{"formula": "wurtzite cadmium(II) sulfide", "xc": "DFT-HSE06", "computed smallest direct gap [eV]": 2.208, "measured": "band gap 2.5 eV"}
{"formula": "Pb3S3Se2Zn2", "sg": "R-3m, No. 166", "xc": "DFT-HSE06", "computed smallest direct gap [eV]": 0.999, "hole mass (harmonic mean over directions) [m_e]": 0.234}
{"formula": "Au2BeBr4", "sg": "I-42m, No. 121", "xc": "DFT-PBEsol", "computed smallest direct gap [eV]": 0.964}
{"formula": "Sc2SSe2", "sg": "R-3m", "xc": "HSE06+D3", "computed smallest direct gap [eV]": 2.806}
{"formula": "RbLiMg3O4", "sg": "Cm", "xc": "DFT-HSE06", "computed smallest direct gap [eV]": 5.155}
{"formula": "rutile tin(IV) oxide", "sg": "P42/mnm, No. 136", "case": "-2% uniaxial strain along [001]", "xc": "DFT-HSE06", "computed smallest direct gap [eV]": 3.053, "energy relative to the unstrained cell [meV/atom]": 5.577, "uniaxial stress, positive in tension [GPa]": -7.189, "measured": "unstrained SnO2 (rutile, P42/mnm): band gap 3.5 eV"}
{"formula": "AlB2InP4", "sg": "Pmm2, No. 25", "case": "at 5 GPa", "xc": "GW (G0W0 from HSE06)", "computed smallest direct gap [eV]": 1.263}
{"formula": "Cd4MgS2Se3", "sg": "Imm2, No. 44", "case": "-3% biaxial strain in the (001) plane", "xc": "DFT-HSE06", "computed smallest direct gap [eV]": 1.909}